First-principles data

## PbSnSb2O8 (C2/m, no. 12)
MACE-MPA-0 (machine-learned potential) results
volume: 14.6 Å³ per atom

## ScHfAl4 (F-43m, no. 216)
r2SCAN results
N(E) within ~0.2 eV of E_F: 0.314 states/eV per atom

## MgAu2SnSe4 (I-4)
PBEsol+SOC results
formation energy per atom: -0.32 eV per atom

## Ti4CrMoFe2 (P4/mmm, no. 123)
PBEsol results
formation energy per atom: -0.20 eV per atom

## ZrPdGe2 (P4/nmm, no. 129)
r2SCAN results
mass per unit volume: 8.207 g/cc
mean nearest-neighbour (NN) spacing: 2.686 angstrom
a-axis lattice constant: 3.883 angstrom
c-axis length: 9.201 angstrom
average distance from the Pd site to its 4 nearest neighbors: 2.576 angstrom

## MgGa2GeN4 (Pmm2, no. 25), using the MgGa2SnN4 cell parameters
r2SCAN results
bulk modulus: 118 GPa

## CoAg2Cu3Sn6 (P3m1, no. 156)
AM05 results
R(589 nm): 71.96 %
refractive index at 589 nm: 2.440
absorption index k at 589 nm: 4.793
refractive index at 193 nm: 0.837
absorption index k at 193 nm: 1.989

## tetragonal thallium indium telluride (I4/mcm, no. 140)
r2SCAN results
a-axis lattice constant: 8.658 angstrom
c-axis length: 7.281 angstrom
mass per unit volume: 6.991 g/cc
mean nearest-neighbour (NN) spacing: 3.035 angstrom
minimum distance from Te to its nearest neighbors: 2.833 angstrom
longest center-to-vertex distance in the Te coordination polyhedron: 2.833 angstrom
expt.: a = 8.48, c = 7.189 Å (tetragonal TlSe-type (B37), powder, X-ray diffraction)

## C12H16NiO2S8 (P-1, no. 2)
rVV10 results
remark: doubtful
average electron effective mass: 2.66 m0

## anti-CdI2-type Ti2O (P-3m1), +2.25% shear strain between [0001] and [1-100]
r2SCAN results
mean nearest-neighbour (NN) spacing: 2.137 angstrom
minimum distance from Ti to its nearest neighbors: 2.137 angstrom
longest center-to-vertex distance in the Ti coordination polyhedron: 2.161 angstrom

## PdCo2RhO6 (R3, no. 146), R3 ordered phase, 75% dissimilar pairs
PBEsol results
volume: 9.5 Å³ per atom

## GeRhF6 (R-3, no. 148)
LDA results
N(E) within ~0.2 eV of E_F: 0.460 states/eV per atom
DOS spin polarization near E_F: 97.79 %
largest single-site spin moment (m_max): 0.769 μB

## CuSi (P63/mmc, no. 194)
PBEsol results
formation energy per atom: 0.38 eV per atom

## CrMoP2 (P-6m2, no. 187), P-6m2 ordered phase, 6% dissimilar pairs
r2SCAN+rVV10 results
remark: doubtful: it includes the strain energy of another functional's geometry
formation energy per atom: -0.53 eV per atom

## La2Ni3MnPb4 (P-4m2)
HSE06 results
remark: not the ground state
calculated energy gap: 0.00 eV

## fcc copper, [001] axis strained uniaxially by -1.5%
LDA results
N(E) within ~0.2 eV of E_F: 0.286 states/eV per atom
average electron speed at the Fermi level: 11.19 10⁵ m/s
strain energy E_s: 0.804 meV/atom
uniaxial tensile stress (negative in compression): -1.401 GPa